compound & space group & case & functional & remark & result & lab value \\
\hline
In$_{2}$PCl & R3m & - & PET-OMAD-S+D3(BJ) (machine-learned potential) & without LO-TO splitting & highest Γ-point phonon frequency 337 1/cm & - \\
TaNbB$_{2}$ & R$\bar{3}$m & fixed TaNbC$_{2}$ cell & GGA-PBE & - & basal-plane resistivity scaling figure of merit (ρ$_{0λ}$) 17.57 10⁻¹⁶ Ω m²; c-axis resistivity scaling figure of merit (ρ$_{0λ}$) 17.75 10⁻¹⁶ Ω m² & - \\
HfTi$_{4}$N$_{5}$ & R$\bar{3}$m & - & PET-OMAD-S (machine-learned potential) & - & formation energy per atom -1.9 eV atom⁻¹ & - \\
GeSiCSn & P3m1 & (0001) plane strained biaxially by +2.4% & GGA-PBE & - & cell parameter a 3.857 Å; c-axis length 12.31 Å; density ρ 4.843 g cm⁻³; mean nearest-neighbor separation 2.215 Å; d$_{min}$(C–first shell) 1.900 Å; first-shell C bond distance (max.) 2.326 Å & - \\
Ni2AuGe & Fm-3m & at 3 GPa & r²SCAN & - & calculated E$_{g}$ 0.0 eV & - \\
AlIn$_{2}$GaO$_{6}$ & R3 & - & GGA-PBEsol & doubtful & hole effective mass m$_{h}$* harmonically averaged over directions 1.882 m0 & - \\
LaAgCoGe$_{2}$ & I$\bar{4}$m2 & fixed LaCuCoGe$_{2}$ cell & GGA-PBEsol & - & total magnetic moment per atom 0.2 Bohr magnetons per atom & - \\
In$_{5}$N$_{2}$P$_{3}$ & Imm2 & uniaxial strain ε = -0.75% along [100] & MACE-MPA-0 (machine-learned potential) & - & strain-induced change in total energy 0.318 meV per atom; uniaxial stress (tension positive) -0.628 GPa & - \\
In$_{2}$PI & P$\bar{6}$m2 & external pressure of 2 GPa & rev-vdW-DF2 & - & V/N 34 Å3/atom & - \\
SrSc$_{2}$NbO$_{6}$ & R32 & external pressure of 3 GPa & GGA-PBEsol & - & relative change in volume ΔV/V$_{0}$ -2.364 % & - \\
CoNi$_{2}$Si$_{6}$ & P$\bar{3}$m1 & (0001) plane strained biaxially by -0.75% & PET-MAD-S 1.6 (machine-learned potential) & - & strain-induced change in total energy 1.507 meV per atom; average in-plane stress (tensile positive) -2.599 GPa & - \\
Y$_{2}$ZrSiO$_{7}$ & Cm & - & GGA-PBEsol & - & formation energy per atom -3.4 eV atom⁻¹ & - \\
AgCu$_{2}$Br$_{3}$ & I$\bar{4}$m2 & - & PET-OMat-S (machine-learned potential) & - & V/N 26 Å3/atom & - \\
NaPb & R$\bar{3}$m & - & r²SCAN & - & DOS within ~0.2 eV of E$_{F}$ 0.563 states/eV per atom; average band velocity magnitude at E$_{F}$ 7.971 10⁵ m/s & - \\
K2PdF4 & P4/mmm & - & PET-MAD-S 1.6 (machine-learned potential) & - & elastic stiffness c44 11.84 GPa; ν$_{VRH}$ 0.274; longitudinal sound velocity v$_{l}$ (polycrystalline) 3.559 km s⁻¹; polycrystalline transverse sound velocity 1.986 km s⁻¹; elastic Debye temperature θ$_{D}$ 250.8 K & - \\
tungsten triselenide (WSe$_{3}$) & P4/nmm & - & rev-vdW-DF2 & - & V/N 34 Å3/atom & - \\
rhodium metal (Rh) & Fm$\bar{3}$m & - & rSCAN & - & elastic stiffness c44 197.5 GPa; ν$_{VRH}$ 0.258; longitudinal sound velocity v$_{l}$ (polycrystalline) 6.340 km s⁻¹; polycrystalline transverse sound velocity 3.620 km s⁻¹; elastic Debye temperature θ$_{D}$ 500.0 K & C44 184 GPa (single crystal), Poisson's ratio 0.26 (polycrystal, 295 K), longitudinal speed of sound 6.194 km/s (298 K), transverse speed of sound 3465 m/s (polycrystal, 293 K), Debye temperature 480 K (compiled low-temperature limit) \\
Ga8P2As3Sb3 & P3m1 & - & GGA-PBE & - & cell parameter a 4.137 Å; c-axis length 27.30 Å; density ρ 4.966 g cm⁻³; mean nearest-neighbor separation 2.502 Å & - \\
Ge$_{3}$C & P3m1 & - & vdW-DF-C09 & - & polycrystalline transverse sound velocity 2.973 km s⁻¹; elastic Debye temperature θ$_{D}$ 378.4 K & - \\
YSc$_{2}$In$_{2}$N$_{5}$ & R$\bar{3}$m & uniaxial strain ε = -2% along [1$\bar{1}$00] & GGA-PBEsol & - & V/N 12 Å3/atom & - \\
Ir$_{2}$Hg$_{2}$O$_{7}$ & Fd$\bar{3}$m & - & MACE-MPA-0 (machine-learned potential) & - & shear modulus (VRH average) 66.26 GPa; Young's modulus (Voigt–Reuss–Hill average) 174.7 GPa; elastic stiffness c11 225.7 GPa; elastic stiffness c12 127.2 GPa; elastic stiffness c44 80.82 GPa; ν$_{VRH}$ 0.318 & - \\
Ti$_{3}$AuC & Pm$\bar{3}$m & fixed Ti$_{3}$TlC cell & rSCAN & - & DOS within ~0.2 eV of E$_{F}$ 0.479 states/eV per atom & - \\
Ba$_{3}$ZrSn$_{2}$O$_{9}$ & P4/mmm & (001) plane strained biaxially by +2.4% & GGA-PBE & - & strain-induced change in total energy 13.88 meV per atom; average in-plane stress (tensile positive) 6.236 GPa & - \\
Hf$_{2}$ZrTiO$_{8}$ & P$\bar{4}$m2 & - & GGA-PBEsol & - & V/N 11 Å3/atom & - \\